{"compound": "Cs1 S3 Sn1", "space_group": "P-1, no. 2", "method": "DFT-HSE06", "remark": "doubtful: it includes the strain energy of another functional's geometry", "ΔH_f [eV atom⁻¹]": -0.77}
{"compound": "W4C3", "space_group": "R-3m", "method": "DFT-HSE06", "remark": "without LO-TO splitting", "maximum zone-center phonon frequency (no LO-TO splitting) [cm^-1]": 693}
{"compound": "Mg5BeNiS8", "space_group": "Immm", "method": "DFT-PBEsol", "ΔH_f [eV atom⁻¹]": -1.07}
{"compound": "SrNiCl6", "space_group": "R-3", "method": "DFT-HSE06", "calculated band gap [eV]": 1.94}
{"compound": "C6H8N2O2", "space_group": "P21/c, no. 14", "system": "+2.4% biaxial strain in the (001) plane, other dimensions held", "method": "r2SCAN+D3(BJ)", "average distance from each atom to its closest neighbor [Å]": 1.163, "minimum first-shell distance around N [Å]": 1.286, "longest N bond length in the first coordination shell [Å]": 1.372}
{"compound": "Pt4 Si4 Ti1 Zr2", "space_group": "Immm, no. 71", "system": "-2.4% uniaxial strain along [010]", "method": "DFT-r2SCAN", "longest Si bond length in the first coordination shell [Å]": 3.024, "average strain perpendicular to the loading direction [%]": 0.719}
{"compound": "Mn2OsSi", "space_group": "F-43m", "method": "OFR2", "magnetization M [μB/atom]": 0.50}
{"compound": "Cd3 Hg2 Te5", "space_group": "R3m, no. 160", "method": "DFT-r2SCAN", "unit-cell edge length a [Å]": 4.648, "lattice parameter c [Å]": 56.79, "crystal density [g/cm^3]": 6.452, "average distance from each atom to its closest neighbor [Å]": 2.843}
{"compound": "WC-type tungsten mononitride", "system": "+3% uniaxial strain along [0001]", "method": "optB88-vdW", "average volume per atom [Å³/atom]": 10.5, "experiment": "unstrained WN (P-6m2): volume = 10.23 Å³/atom (diffraction)"}
{"compound": "C4 Ge3 Si3", "space_group": "Imm2, no. 44", "method": "GFN1-xTB (tight binding)", "average volume per atom [Å³/atom]": 13.9}
{"compound": "Hf2 N2 Se1", "space_group": "P63/mmc, no. 194", "method": "DFT-r2SCAN", "unit-cell edge length a [Å]": 3.607, "lattice parameter c [Å]": 13.15, "crystal density [g/cm^3]": 10.40, "average distance from each atom to its closest neighbor [Å]": 2.277, "minimum first-shell distance around Hf [Å]": 2.125, "longest Hf bond length in the first coordination shell [Å]": 2.155}
{"compound": "Ga6 In2 Y1", "space_group": "P6/mmm, no. 191", "method": "optB88-vdW", "remark": "doubtful: it includes the strain energy of another functional's geometry", "ΔH_f [eV atom⁻¹]": -0.11}